Simulation summary

Calculations on Sc2NiB4 in Ibam with r2SCAN yield a volume of 12.8 Å³/atom.

With r2SCAN, we obtain for PtNi2Ge4 in R-3m (-2.4% biaxial strain in the (0001) plane) a volume of 14.8 Å³/atom.

Calculations on Ta2PdS6 in C2/m (+1.5% biaxial strain in the (001) plane) with r2SCAN+D3(BJ) yield a volume of 19.9 Å³/atom. In experiments on unstrained Ta2PdS6 (C2/m), the volume is 19.25 Å³/atom (diffraction).

Calculations on ordered HfTe0.25Se0.75 in Cc (Cc order with 38% unlike pairs) with PET-MAD-S 1.6 (machine-learned potential) yield a volume of 20.4 Å³/atom.